{"compound": "tetragonal PdAuSn", "space_group": "I4mm, tetragonal", "system": "(110) face, 12.5 Å thick layer", "method": "PBEsol", "surface energy [J/m²]": 0.64}
{"compound": "orthorhombic Ir6Zn3AlGa2", "space_group": "Cmmm, orthorhombic", "method": "optB88-vdW", "remark": "doubtful: it includes the strain energy of another functional's geometry", "formation energy [eV per atom]": -0.34}
{"compound": "hexagonal PrNi5", "space_group": "P6/mmm, hexagonal", "method": "TASK", "net magnetic moment [μB per atom]": 0.05}
{"compound": "rhombohedral Rh2Cu2Zn3", "space_group": "R-3m, rhombohedral", "system": "(0001) face, 6.0 Å thick layer", "method": "r²SCAN+SOC", "work function [eV]": 4.55}
{"compound": "Mg2InBi", "space_group": "Pmmn", "system": "(100) surface, 8.0 Å film", "method": "PBEsol", "remark": "doubtful", "density of states within about 0.2 eV of the Fermi level [states/eV per atom]": 0.405}
{"compound": "orthorhombic Ca2Ir3PtSi4", "space_group": "C222, orthorhombic", "system": "Al at the Si position (site 2 of 3), 1-in-12 replacement", "method": "PET-OMat-S (machine-learned potential)", "substitution energy [eV]": -0.05}
{"compound": "triclinic Pt2Pd4GeSi2", "space_group": "P1, triclinic", "system": "neutral Pd antisite on the Pt site (3-fold site), 27-atom supercell, referenced to the pure elements", "method": "r²SCAN+D3(BJ)+SOC", "remark": "doubtful: it includes the strain energy of another functional's geometry", "formation energy [eV]": -0.23}
{"compound": "tetragonal CaCoF4", "space_group": "I41/a, tetragonal", "system": "(001) face, 8.2 Å thick layer", "method": "r2SCAN", "surface energy [J/m²]": 0.65}
{"compound": "tetragonal LaCuIrGe2", "space_group": "I-4m2, tetragonal", "system": "Rh at the Ir position, 1-in-5 replacement", "method": "PBEsol", "substitution energy [eV]": -0.40}
{"compound": "tetragonal WPdNi6", "space_group": "P4/mmm, tetragonal", "method": "PBEsol", "density of states within about 0.4 eV of the Fermi level [states/eV per atom]": 1.096}
{"compound": "Au5Cu4", "system": "slab model of the (001) surface, t ≈ 7 Å, outermost Au atoms replaced with Zn", "method": "LDA", "calculated band gap [eV]": 0.00}
{"compound": "monoclinic Ta3MoAs4P4", "space_group": "Cm, monoclinic", "system": "W at the Ta position (next to 5 As, 3 P and 3 Ta), 1-in-9 replacement", "method": "r2SCAN", "density of states within about 0.4 eV of the Fermi level [states/eV per atom]": 0.332}
{"compound": "rhombohedral Ta2VC2", "space_group": "R-3m, rhombohedral", "system": "(11-20) face, 6.1 Å thick layer", "method": "PBEsol", "surface energy [J/m²]": 3.71}
{"compound": "orthorhombic Hf2VSi2Ge", "space_group": "Cmmm, orthorhombic", "method": "r2SCAN", "density of states within about 0.4 eV of the Fermi level [states/eV per atom]": 0.649}
{"compound": "orthorhombic HRhS2", "space_group": "Pmn21, orthorhombic", "system": "2D sheet, 1L", "method": "r²SCAN+D3(BJ)", "remark": "doubtful", "mean electron effective mass [electron masses]": 0.18}
{"compound": "tetragonal Nb2CoIrPb2", "space_group": "P-4m2, tetragonal", "method": "SevenNet-0 (machine-learned potential)", "volume [Å³ per atom]": 20.0}
{"compound": "thortveitite-type Mn2P2O7", "space_group": "C2/m, monoclinic", "method": "PBEsol", "remark": "not the ground state", "largest spin moment on one atom [μB]": 4.302}
{"compound": "TaRu3Si2", "space_group": "P4/mmm", "method": "HSE06", "remark": "doubtful: the average over energy may be far from the value at the Fermi level itself, and can even change the other way", "density of states within about 0.4 eV of the Fermi level [states/eV per atom]": 0.420}
{"compound": "monoclinic Cu2AlTeSe2", "space_group": "Cm, monoclinic", "system": "Cl at the Te position, 1-in-6 replacement", "method": "r2SCAN", "lattice constant a [Å]": 6.907, "lattice constant b [Å]": 11.95, "lattice constant c [Å]": 6.683, "mean distance from the doped site to its 4 nearest neighbours [Å]": 2.858, "change in volume per atom [%]": 0.120}
{"compound": "tetragonal Ti4MoN4", "space_group": "I4/m, tetragonal", "method": "PET-MAD-S 1.6 (machine-learned potential)", "remark": "without LO-TO splitting", "highest zone-center phonon frequency [cm⁻¹]": 624}
{"compound": "V", "space_group": "Im-3m", "system": "(10-11) surface, 10.2 Å film", "method": "TM", "calculated band gap [eV]": 0.00, "expt.": "bulk V (Im-3m): band gap = 0 eV (a metal, no gap)"}
{"compound": "Mg4PdAg2", "space_group": "R-3m", "system": "neutral Mg-on-Pd antisite, 28-atom cell, from the pure elements", "method": "TPSS", "remark": "doubtful: it includes the strain energy of another functional's geometry", "formation energy [eV]": 1.49}
{"compound": "tetragonal MgSc2Sn2", "space_group": "P4/mbm, tetragonal", "system": "(100) face, 3.7 Å thick layer", "method": "LDA", "density of states within about 0.2 eV of the Fermi level [states/eV per atom]": 1.441}
{"compound": "monoclinic RuRh2Co2Al5", "space_group": "Cm, monoclinic", "system": "Ge at the Al position (next to 6 Al, 3 Co, 4 Rh and 1 Ru), 1-in-15 replacement", "method": "r2SCAN", "lattice constant a [Å]": 12.40, "lattice constant b [Å]": 4.130, "lattice constant c [Å]": 5.072, "mean distance from the doped site to its 14 nearest neighbours [Å]": 2.705, "change in volume per atom [%]": 0.159}
{"compound": "Hf3Zr3Nb2N8", "space_group": "C2/m", "system": "neutral N vacancy (site 3 of 4), 48-atom cell", "method": "HSE06", "density of states within about 0.4 eV of the Fermi level [states/eV per atom]": 0.281}
{"compound": "rhombohedral Co3Pt3Ni", "space_group": "R3m, rhombohedral", "system": "(11-20) face, 6.6 Å thick layer", "method": "GAM", "net magnetic moment [μB per atom]": 1.12}
{"compound": "orthorhombic SiGe", "space_group": "Pnnm, orthorhombic", "system": "(001) face, d_slab = 7.9 Å, hydrogen termination", "method": "r2SCAN", "ionization potential [eV]": 4.72}
{"compound": "rhombohedral BaCoSe2O8", "space_group": "R-3, rhombohedral", "system": "neutral interstitial F atom, 36-atom simulation cell", "method": "PBEsol", "net spin moment of the cell [μB]": 10, "largest spin moment on one atom [μB]": 2.735}
{"compound": "CaPd2GeSi", "space_group": "I4mm", "system": "Sn substituting for Si, 1 in 5", "method": "BLYP", "density of states within about 0.4 eV of the Fermi level [states/eV per atom]": 0.506}
{"compound": "SrRhNiSb2", "space_group": "P4/nmm", "system": "(100) surface, 4.5 Å film", "method": "r2SCAN", "density of states within about 0.2 eV of the Fermi level [states/eV per atom]": 0.850}
{"compound": "tetragonal Ag4Al3", "space_group": "I4/mmm, tetragonal", "system": "(001) face, 13.9 Å thick layer", "method": "TM", "calculated band gap [eV]": 0.00}
{"compound": "orthorhombic RhPt3", "space_group": "Fmmm, orthorhombic", "method": "r2SCAN", "density of states within about 0.4 eV of the Fermi level [states/eV per atom]": 1.532, "shear modulus (Hill average) [GPa]": 82.47, "Young's modulus (Hill average) [GPa]": 224.9, "Poisson's ratio (Hill average)": 0.364, "longitudinal speed of sound in a polycrystal [km/s]": 4.479, "transverse speed of sound in a polycrystal [km/s]": 2.074, "expt.": "RhPt3 (alloy, Fm-3m): Young's modulus = 201.3 GPa (compiled from Darling)"}